Simulation summary

RuGe2 (space group Cmce)
functional: DFT (PBEsol)
formation energy per atom: -0.14 eV atom⁻¹

MnFeOS (space group R3m)
functional: DFT-LDA
remark: doubtful: it includes the strain energy of another functional's geometry
formation energy per atom: -0.78 eV atom⁻¹

BaCaHf2O6 (space group P4/mmm), pressurized to 5 GPa
functional: PBE0
calculated minimum direct energy gap: 6.277 eV

BaCdBiF (space group P4/nmm)
functional: CHGNet 0.3.0 (machine-learned potential)
remark: doubtful: it relaxed to a cell whose proportions differ from the given one's by over 8%
average volume per atom: 28.6 Å³/atom

GeSi9 (space group I-4m2)
functional: DFT (PBE)
remark: doubtful: it includes the strain energy of another functional's geometry
formation energy per atom: 0.01 eV atom⁻¹

Ca2CdZnO4 (space group Cm)
functional: MACE-MPA-0 (machine-learned potential)
lowest Γ-point phonon frequency excluding acoustic modes (imaginary reported as negative): 74.83 cm-1

antifluorite sodium sulfide (space group Fm-3m), (001) in-plane biaxial strain of -0.5%
functional: DFT (PBE)
average volume per atom: 23.3 Å³/atom
experiment: unstrained Na2S (Fm-3m): volume 23.39 Å³/atom (diffraction)

AuCuSn2 (space group P-3m1)
functional: LDA (VWN)
DOS within ~0.2 eV of EF: 0.342 states/eV per atom
mean Fermi speed: 10.95 10⁵ m/s